Task: estimate the r2SCAN result for C49 TiSi2 (Cmcm, No. 63) (+1% biaxial strain parallel to (100)).
Answer: a 3.508 Å, lattice parameter b 13.65 Å, cell length c 3.600 Å, density ρ 4.009 g/cc, mean nearest-neighbour distance 2.497 Å and distance from titanium to the closest atom in its first coordination shell 2.591 Å
As measured, TiSi2 (Cmcm) has a = 3.55, b = 13.49, c = 3.55 Å (film, X-ray diffraction, on the paper's own axes). As measured, unstrained TiSi2 (C49, Cmcm) has a density of 3.9 g/cm³.

Task: estimate the r2SCAN result for monoclinic HgAg2GeSe3Te (Cm, No. 8) (at 2 GPa).
Answer: a 8.538 Å, lattice parameter b 8.261 Å, cell length c 7.271 Å, density ρ 6.692 g/cc, mean nearest-neighbour distance 2.485 Å and distance from silver to the closest atom in its first coordination shell 2.564 Å

Q: What does HSE06 give for triclinic In2Ag2SeSTe2 (P1, No. 1)?
A: The a is 6.266 Å, the lattice parameter b is 6.303 Å, the cell length c is 7.463 Å, the density ρ is 5.596 g/cc and the mean nearest-neighbour distance is 2.606 Å.

Q: What does r2SCAN give for MgZnS2 (R3m) (-3% biaxial strain in the (0001) plane)?
A: The a is 3.783 Å, the cell length c is 19.57 Å, the density ρ is 3.159 g/cc, the mean nearest-neighbour distance is 2.337 Å, the distance from magnesium to the closest atom in its first coordination shell is 2.379 Å and the longest Mg bond length in the first coordination shell is 2.442 Å.

Q: What does PBEsol give for AgIn (P4/nmm)?
A: The a is 3.089 Å, the cell length c is 8.536 Å, the density ρ is 9.080 g/cc and the mean nearest-neighbour distance is 2.926 Å.

Q: What does rVV10 give for rhombohedral TaSe2 (R-3m, No. 166)?
A: The a is 3.525 Å, the cell length c is 19.43 Å, the density ρ is 8.071 g/cc and the mean nearest-neighbour distance is 2.633 Å.
Measurements on it find a = 3.428, c = 19.1 Å (3R, phase reported at Ta excess x 0.03-0.25) and a density of 8.593 g/cm³ (CdCl2 type, powder, X-ray density).

Task: estimate the r2SCAN result for cubic RuY (Pm-3m, No. 221).
Answer: a 3.392 Å, density ρ 8.080 g/cc and mean nearest-neighbour distance 2.938 Å

Q: What does r2SCAN give for tetragonal Cd4MgS3Te2 (I-4m2, No. 119)?
A: The a is 4.364 Å, the cell length c is 30.15 Å, the density ρ is 4.773 g/cc and the mean nearest-neighbour distance is 2.628 Å.